Computed values

Formula & Symmetry & Case & Theory & Remark & E_f [eV per atom] & experiment \\
\hline
TaNbC2 & P4/mmm & - & WC & doubtful: it includes the strain energy of another functional's geometry & -0.67 & - \\
HfMoSi & Pnma, no. 62 & - & PET-OMAD-S (machine-learned potential) & - & -0.75 & - \\
Ti2N2ClBr & Pmm2, no. 25 & nanosheet, 1-layer & PBE+D3(BJ) & - & -1.52 & - \\
WReS2Te2 & Pm, no. 6 & - & PBE+D3(BJ) & - & -0.28 & - \\
MoSiC2 & R3m, no. 160 & - & PET-OMat-S (machine-learned potential) & - & 0.25 & - \\
rock-salt ZrN & Fm-3m, no. 225 & - & AM05 & doubtful: it includes the strain energy of another functional's geometry & -2.07 & formation enthalpy -355.28 kJ/mol (298 K) \\
geikielite (MgTiO3) & R-3, no. 148 & - & r2SCAN+rVV10 & - & -3.30 & formation enthalpy -1576.2 kJ/mol \\
K4Na4Si3GeAs8 & C2, no. 5 & - & DFT (PBE) & - & -0.37 & - \\
Zr2CuSe4 & Fd-3m, no. 227 & - & DFT (PBE) & doubtful: it includes the strain energy of another functional's geometry & -1.11 & - \\
Au2Cu2InSn & I4mm, no. 107 & - & PET-MAD-S 1.6 (machine-learned potential) & - & -0.09 & - \\
Al5InGa2P2As6 & Pm, no. 6 & - & DFT (PBEsol) & - & -0.39 & - \\
BN & P-6m2 & sheet, 1 layer & SevenNet-0 (machine-learned potential) & doubtful: it includes the strain energy of another functional's geometry & -1.33 & - \\
Tl2SrPbI6 & C2/m, no. 12 & - & AM05 & - & -1.25 & - \\
Ti2Ga & P63/mmc & - & r2SCAN meta-GGA & doubtful: it includes the strain energy of another functional's geometry & -0.46 & formation enthalpy -0.404 eV per atom (give or take 0.015, by high-temperature direct synthesis calorimetry) \\
Cd4HgTeSe4 & Cm, no. 8 & - & DFT (PBEsol) & - & -0.44 & - \\
Sb2Se3 & - & nanosheet & PET-OMat-S+D3(BJ) (machine-learned potential) & - & -0.14 & - \\
HfTi2ZrS8 & P2/m, no. 10 & - & DFT-LDA & - & -1.69 & - \\
GaAl2As3 & P3m1 & - & PET-OMat-S (machine-learned potential) & - & -0.43 & - \\
Ta5Sb2As2 & C2/m & - & DFT-LDA & doubtful: it includes the strain energy of another functional's geometry & -0.40 & - \\
LuHf2Zr & P-6m2 & - & DFT (PBEsol) & - & 0.03 & - \\
Ta2Cr3NbC6 & Pmmm, no. 47 & - & PET-OMat-S (machine-learned potential) & - & -0.15 & - \\
Al7P3Sb3As & P1, no. 1 & - & DFT (PBE) & - & -0.38 & - \\
Ti2CN & R-3m, no. 166 & - & PW91 & doubtful: it includes the strain energy of another functional's geometry & -1.51 & - \\
SnGeS2Se2 & Pm, no. 6 & nanosheet, 1-layer & DFT-LDA & doubtful: it includes the strain energy of another functional's geometry & -0.26 & - \\
SnS & Pnma, no. 62 & - & revTPSS & doubtful: it includes the strain energy of another functional's geometry & -0.54 & formation enthalpy -100 kJ/mol, or -0.518 eV/atom (298 K) \\
Bi3SbTe6 & Cm & - & PBE+D3(BJ) & - & -0.20 & - \\
ordered Ge0.5Si0.5O2 & C222_1, no. 20 & - & vdW-DF-cx & doubtful: it includes the strain energy of another functional's geometry & -2.23 & - \\
Si5GeSn4 & Cm & - & MS2 & doubtful: it includes the strain energy of another functional's geometry & 0.14 & - \\
Sn2SiGe3 & P3m1, no. 156 & - & DFT (PBEsol) & - & 0.07 & - \\
Ni8Ag2Cu2Sn3Sb & I4/mmm, no. 139 & - & PET-OMat-S (machine-learned potential) & - & -0.09 & - \\
orthorhombic ZnSb & Pbca, no. 61 & - & DFT (PBE) & doubtful: it includes the strain energy of another functional's geometry & 0.00 & formation enthalpy -3.5 kcal/mol (298 K) \\
Fe2P-type Ni2P & - & - & PET-OMat-S (machine-learned potential) & - & -0.51 & formation enthalpy -44 kcal/mol, or -0.636 eV/atom (298 K) \\